CuSbS<sub>2</sub> (Pnma, no. 62) | PBE+D3(BJ) (remark: doubtful: it includes the strain energy of another functional's geometry) | E<sub>f</sub> -0.33 eV/atom [experimental value: formation enthalpy = -126.9 kJ/mol (powder, 298 K, EMF with a Cu+ solid electrolyte)]
MgCd<sub>4</sub>HgSeS<sub>5</sub> (Cm, no. 8) | r2SCAN meta-GGA | E<sub>f</sub> -0.82 eV/atom
PdTa<sub>2</sub>S<sub>2</sub>Se<sub>4</sub> (C2/m, no. 12) | PET-MAD-S 1.6 (machine-learned potential) (remark: doubtful: it includes the strain energy of another functional's geometry) | E<sub>f</sub> -0.84 eV/atom
MoVS2Se2 (P-6m2) | r2SCAN meta-GGA (remark: doubtful: it includes the strain energy of another functional's geometry) | E<sub>f</sub> -0.87 eV/atom
CuSn<sub>4</sub> (Ccce, no. 68) | BLYP | E<sub>f</sub> 0.21 eV/atom
In<sub>2</sub>VPO<sub>8</sub> (Amm2, no. 38) | DFT (PBEsol) | E<sub>f</sub> -2.10 eV/atom
TaMoN<sub>2</sub> (P-3m1, no. 164) | rev-vdW-DF2 (remark: doubtful: it includes the strain energy of another functional's geometry) | E<sub>f</sub> -0.93 eV/atom
ordered PdAs<sub>0.5</sub>P<sub>1.5</sub> (P1, no. 1) | WC (remark: doubtful: it includes the strain energy of another functional's geometry) | E<sub>f</sub> -0.41 eV/atom
GeSSe (P3m1, no. 156), two-dimensional (2D) nanosheet, 1 monolayer | PBE+D3(BJ) | E<sub>f</sub> -0.17 eV/atom
LaCoO3 (R-3c) | DFT (PBE) | E<sub>f</sub> -2.36 eV/atom [experimental value: formation enthalpy = -1232 kJ/mol (powder, 298.15 K, acid solution calorimetry)]
ordered PtGe<sub>0.5</sub>Si<sub>0.5</sub> (Pmn2<sub>1</sub>, no. 31) | DFT (PBE) | E<sub>f</sub> -0.55 eV/atom
Al<sub>2</sub>CTe (R3m, no. 160) | SevenNet-l3i5 (machine-learned potential) | E<sub>f</sub> -0.06 eV/atom
CaCdF<sub>4</sub> (C2/m, no. 12) | SevenNet-l3i5 (machine-learned potential) | E<sub>f</sub> -3.11 eV/atom
Ag<sub>2</sub>AlF<sub>5</sub> (P4/mmm, no. 123) | DFT (PBEsol) | E<sub>f</sub> -2.16 eV/atom
Li<sub>4</sub>Ga<sub>4</sub>Al<sub>2</sub>SnGe (Cm, no. 8) | DFT (PBE) (remark: doubtful: it includes the strain energy of another functional's geometry) | E<sub>f</sub> -0.20 eV/atom
PtNiAl2 (Pmn21) | PET-OMat-S (machine-learned potential) | E<sub>f</sub> -0.76 eV/atom
SnS<sub>2</sub> (Pbcn, no. 60) | DFT (PBE) | E<sub>f</sub> -0.21 eV/atom [experimental value: SnS2 (hexagonal, P-3m1): formation enthalpy = -153.6 kJ/mol (298.15 K)]
ordered In<sub>0.8</sub>Ga<sub>0.2</sub>As (Imm2, no. 44) | DFT-LDA | E<sub>f</sub> -0.22 eV/atom
Fe<sub>3</sub>Co (Pmma, no. 51) | PET-OMat-S (machine-learned potential) | E<sub>f</sub> -0.04 eV/atom
HfSTe (P3m1) | PBE+D3(BJ) | E<sub>f</sub> -1.25 eV/atom
BiSbSeTe<sub>2</sub> (R3m, no. 160) | PET-OMAD-S+D3(BJ) (machine-learned potential) | E<sub>f</sub> -0.24 eV/atom
Li<sub>9</sub>Bi<sub>2</sub>Sb (Immm, no. 71) | r2SCAN meta-GGA | E<sub>f</sub> -0.66 eV/atom
zinc-blende AlAs (F-43m) | PET-OMat-S (machine-learned potential) | E<sub>f</sub> -0.48 eV/atom [experimental value: formation enthalpy = -116.3 kJ/mol, or -0.6027 eV/atom (zincblende, 300 K)]
ordered MoSe<sub>1.4</sub>Te<sub>0.6</sub> (Cm, no. 8) | rev-vdW-DF2 (remark: doubtful: it includes the strain energy of another functional's geometry) | E<sub>f</sub> -0.47 eV/atom
Cs2PtCl5F (I4mm) | PET-MAD-S 1.6 (machine-learned potential) | E<sub>f</sub> -1.67 eV/atom
CdMgZn2Se4 (P-42m) | WC | E<sub>f</sub> -0.75 eV/atom
Pb<sub>3</sub>SiGe<sub>2</sub>Cl<sub>18</sub> (R32, no. 155) | r2SCAN+D3(BJ) (remark: doubtful: it includes the strain energy of another functional's geometry) | E<sub>f</sub> -1.14 eV/atom
Sn<sub>3</sub>ZnO<sub>4</sub> (Cmmm, no. 65) | r2SCAN+rVV10 (remark: doubtful: it includes the strain energy of another functional's geometry) | E<sub>f</sub> -1.00 eV/atom
ScTaO<sub>4</sub> (Cmc2<sub>1</sub>, no. 36) | r2SCAN meta-GGA | E<sub>f</sub> -3.36 eV/atom
δ-H<sub>4</sub>NBr | PET-OMAD-S+D3(BJ) (machine-learned potential) | E<sub>f</sub> -0.71 eV/atom [experimental value: H4NBr (solid, Pm-3m): formation enthalpy = -270.8 kJ/mol (298 K)]
SnSb<sub>2</sub>Se<sub>2</sub>Te<sub>2</sub> (R3m, no. 160) | DFT-LDA (remark: doubtful: it includes the strain energy of another functional's geometry) | E<sub>f</sub> -0.20 eV/atom
In<sub>3</sub>Al<sub>2</sub>GaN<sub>6</sub> (P31m, no. 157) | DFT-LDA | E<sub>f</sub> -0.71 eV/atom